First-principles data

In experiments on Ag3AsO4 (P-43n) at ambient pressure, the volume is 14.31 Å³/atom (diffraction). With PET-MAD-S 1.6 (machine-learned potential), we obtain for cubic Ag3AsO4 (P-43n) (at 6 gigapascals) an atomic volume of 13.7 Å³ per atom.

Calculations on trigonal Co5NiCu4 (P3m1) with optB86b-vdW yield a calculated E_gap of 0.00 eV.

Calculations on monoclinic Cu4CoSn2S7 (C2) with HSE06 (remark: not the ground state) yield a formation energy per atom of -0.53 eV per atom.

Calculations on trigonal TaWSSe3 (P-3m1) (at 8 gigapascals) with HISS yield a calculated E_gap of 0.00 eV.

Calculations on rhombohedral LiTiSe2 (R-3m) with PBEsol yield a density of electronic states g(E) within roughly 0.2 eV on either side of the Fermi level of 0.588 states/eV per atom, a Fermi velocity averaged over the Fermi surface of 3.087 10⁵ m/s, a spin polarization ratio near the Fermi energy of 13.85 % and a maximum site-projected spin moment of 0.218 Bohr magnetons.

With SCAN+rVV10, we obtain for cubic CaInBr6 (Fm-3m) an atomic volume of 41.4 Å³ per atom.

Calculations on trigonal Ga4NP2As (P3m1) (P3m1 ordering, 10% unlike pairs) with PBEsol yield a calculated E_gap of 0.00 eV.

Calculations on cubic PtAsS (P2_13) (cell parameters taken from PtSbS) with WC yield a density of electronic states g(E) within roughly 0.4 eV on either side of the Fermi level of 0.485 states/eV per atom.

Calculations on rhombohedral Ag4In2Sn (R-3m) with PBEsol yield an atomic volume of 19.8 Å³ per atom.

Calculations on SrOsFeS6 (P-31m) with PBEsol yield a formation energy per atom of -0.56 eV per atom.

Calculations on tetragonal CeIrCoSi2 (I-4m2) with rMS-RPBEl yield a formation energy per atom of -0.87 eV per atom.

Calculations on MnNbSe3 (P21/m) with PET-OMat-S (machine-learned potential) (remark: doubtful: it includes the strain energy of another functional's geometry) yield a formation energy per atom of -0.66 eV per atom.